Computed values

- hcp Ni (space group P63/mmc): rSCAN DOS within ~0.2 eV of EF 1.920 states/eV per atom, near-EF spin polarization -85.65 %, largest local magnetic moment (spin contribution) 0.794 Bohr magnetons; vs experiment: Ni (Fm-3m): ordered moment = 0.62 μB (for Ni, neutron scattering)
- orthorhombic CoNiB2 (space group Pmn21), uniaxial strain ε = -1.5% along [100]: PW91 DOS within ~0.2 eV of EF 0.449 states/eV per atom
- tetragonal MnCo3 (space group P4/mmm): PW91 DOS within ~0.2 eV of EF 1.242 states/eV per atom, mean Fermi velocity ⟨vF⟩ 2.024 10⁵ m/s, near-EF spin polarization -26.02 %, largest local magnetic moment (spin contribution) 2.813 Bohr magnetons; vs experiment: Co0.75Mn0.25 (alloy, Fm-3m): ordered moment = 0.6 μB (for Co, average moment)
- hexagonal ZnSiN2 (space group P-6m2): r²SCAN DOS within ~0.2 eV of EF 0.254 states/eV per atom, mean Fermi velocity ⟨vF⟩ 5.160 10⁵ m/s
- trigonal TaWN (space group P3m1): GGA-PBE DOS within ~0.2 eV of EF 0.606 states/eV per atom, mean Fermi velocity ⟨vF⟩ 6.007 10⁵ m/s, isotropically averaged Drude plasma energy 7.019 eV, intraband plasma frequency ωp (E ∥ ab) 6.625 eV, c-axis unscreened plasma energy 7.748 eV, bulk resistivity × MFP, directional mean 6.581 10⁻¹⁶ Ω m²
- rhombohedral InBSb2 (space group R3m), at a pressure of 4.5 GPa: optB88-vdW DOS within ~0.2 eV of EF 0.228 states/eV per atom, mean Fermi velocity ⟨vF⟩ 4.767 10⁵ m/s
- rhombohedral MnPd (space group R-3m): LDA (remark: not the ground state) DOS within ~0.2 eV of EF 0.812 states/eV per atom, mean Fermi velocity ⟨vF⟩ 4.314 10⁵ m/s, near-EF spin polarization -43.99 %, largest local magnetic moment (spin contribution) 3.708 Bohr magnetons; vs experiment: MnPd (P4/mmm): ordered moment = 4.4 μB (for Mn, neutron diffraction)
- monoclinic Pt2Ni2SiGe3 (space group Pm), sheared by +1.12% between the [001] and [010] axes: GGA-PBEsol DOS within ~0.2 eV of EF 0.352 states/eV per atom, strain energy 0.337 meV per atom, stress in shear 0.695 GPa
- monoclinic Ti4CN3 (space group C2/m), uniaxial strain ε = +0.8% along [100]: LDA DOS within ~0.2 eV of EF 0.361 states/eV per atom, strain energy 0.908 meV per atom, uniaxial stress (tension positive) 3.876 GPa
- orthorhombic InAuS (space group Cmme): PBE+D3(BJ) (remark: doubtful: it relaxed to a cell whose proportions differ from the given one's by over 8%) DOS within ~0.2 eV of EF 0.218 states/eV per atom
- monoclinic LuNbSe6 (space group Pm): PBE+D3(BJ) DOS within ~0.2 eV of EF 0.252 states/eV per atom
- orthorhombic NbWMo5 (space group Fmm2): GGA-PBEsol DOS within ~0.2 eV of EF 0.523 states/eV per atom
- L21 Ru2FeSn, +2.4% equibiaxial strain in (001), other strain components zero: GGA-PBEsol DOS within ~0.2 eV of EF 0.674 states/eV per atom, mean Fermi velocity ⟨vF⟩ 3.339 10⁵ m/s, near-EF spin polarization 54.15 %, largest local magnetic moment (spin contribution) 3.114 Bohr magnetons, strain energy 23.48 meV per atom, average in-plane normal stress (+ tensile, − compressive) 10.51 GPa; vs experiment: unstrained Ru2FeSn (Fm-3m): ordered moment = 3.16 μB (for Fe, 15 K, neutron powder diffraction)
- cubic V3InN4 (space group Pm-3m): GGA-PBEsol (remark: not the ground state) DOS within ~0.2 eV of EF 0.762 states/eV per atom, near-EF spin polarization 55.37 %, largest local magnetic moment (spin contribution) 0.951 Bohr magnetons
- rhombohedral YAsTeSe (space group R3m): LDA DOS within ~0.2 eV of EF 0.369 states/eV per atom, mean Fermi velocity ⟨vF⟩ 4.099 10⁵ m/s
- D03 Fe3Ga: GGA-PBE DOS within ~0.2 eV of EF 1.072 states/eV per atom, mean Fermi velocity ⟨vF⟩ 2.575 10⁵ m/s, near-EF spin polarization -56.57 %, largest local magnetic moment (spin contribution) 2.457 Bohr magnetons; vs experiment: ordered moment = 2.5 μB (for Fe)